| Crystal | Symmetry | Case | Functional | Remark | Room-temperature resistivity [μΩ cm] | lab value |
|---|---|---|---|---|---|---|
| TiMoSi (titanium molybdenum silicide) | P6̄2m | - | DFT (PBEsol) | doubtful | 123.4 | - |
| Mo-Rh compound MoRh | P4/mmm | - | DFT (r2SCAN) | - | 6.7 | - |
| Co-Ga compound CoGa₂ | P4/mmm | - | DFT (PBEsol) | - | 9.4 | - |
| Sc-Pd-Ag compound Sc₄PdAg₃ | P4/mmm | - | DFT (r2SCAN) | - | 20.5 | - |
| Pt₆Ag₂B (platinum silver boride) | Fm3̄m | - | DFT (r2SCAN) | - | 21.5 | - |
| W2IrPt | I4/mmm | - | DFT (PBEsol) | - | 14.1 | - |
| Al-W-Mo compound Al₂WMo | P4mm | - | DFT (r2SCAN) | - | 14.1 | - |
| VWCN | Amm2 | in the unit cell of NbWCN | DFT (r2SCAN) | doubtful | 34.2 | - |
| CoCuSn4 | P4/mmm | - | DFT (PBEsol) | - | 14.8 | - |
| RuZn2Ga | P63/mmc | - | DFT (PBEsol) | - | 31.1 | - |
| MgLaCu2 | P63/mmc | - | DFT (r2SCAN) | - | 35.3 | - |
| Co-Ni-Cu-Al compound CoNiCuAl₃ | P3m1 | -1.6% isotropic strain within the (112̄0) plane | DFT (PBEsol) | - | 8.4 | - |
| Ni-Rh compound NiRh₂ | Immm | - | DFT (r2SCAN) | - | 12.8 | - |
| Mo | Im-3m | +1% uniaxial strain along [110], other dimensions held | DFT (PBEsol) | - | 5.5 | unstrained Mo (bcc, Im-3m): resistivity 5.2 μΩ cm (273 K) |
| Sr-Mg-Cu-Zn compound SrMgCuZn | R3m | - | DFT (r2SCAN) | - | 13.5 | - |
| Ti2MoNi | P4/mmm | - | DFT (r2SCAN) | - | 29.9 | - |
| PtCoO2 | R-3m | - | DFT (r2SCAN) | - | 3.5 | resistivity 1.82 μΩ cm (in the basal plane, 295 K, ion-beam-patterned bars) |
| PdAu | R-3m | - | DFT (PBEsol) | - | 3.7 | PdAu (alloy, Fm-3m): resistivity 23.53 μΩ cm (293 K, recommended value from a critical evaluation of measurements) |
| MoRuP (molybdenum ruthenium phosphide) | P6̄2m | - | DFT (r2SCAN) | doubtful | 134.8 | - |
| Ti3AuN2 | P63/mmc | - | DFT (PBEsol) | - | 39.3 | - |
| Ti₃C₂Ge | P6₃/mmc | +1.6% isotropic strain within the (0001) plane | DFT (r2SCAN) | - | 18.1 | unstrained Ti3C2Ge (MAX phase, P63/mmc): resistivity 28 μΩ cm (300 K, residual resistivity ratio 5.6) |
| Pt-Ag-In compound PtAg₂In | I4̄m2 | - | DFT (PBEsol) | doubtful: it relaxed to a cell whose proportions differ from the given one's by over 8% | 6.3 | - |
| Ti₃VC₂Ga₂ | P3m1 | - | DFT (r2SCAN) | - | 32.0 | - |
| B1 ZrN | - | - | DFT (r2SCAN) | - | 14.4 | resistivity 13.6 μΩ cm (NaCl type, 298 K) |
| Y-Au-Zn-Al compound YAuZnAl₂ | I4mm | - | DFT (r2SCAN) | - | 13.4 | - |
| Ta₂VCN₂ | Cm | - | DFT (PBEsol) | - | 29.2 | - |
| Ti-In-Al compound Ti₄InAl | P6̄m2 | - | DFT (r2SCAN) | doubtful | 132.0 | - |
| Nb-Ti-Mo compound NbTiMo₄ | Cmmm | - | DFT (PBEsol) | - | 6.2 | - |
| Zr-Au-Li compound ZrAuLi₂ | Pmm2 | - | DFT (PBEsol) | - | 46.7 | - |
| Y-Mg-Al compound Y₂MgAl | P4/mmm | - | DFT (r2SCAN) | - | 34.2 | - |
| Mo-Ni-Al compound MoNiAl₂ | Fm3̄m | - | DFT (PBEsol) | - | 27.5 | - |
| Zr-Ir-Ga compound ZrIr₂Ga | I4/mmm | - | DFT (PBEsol) | - | 10.1 | - |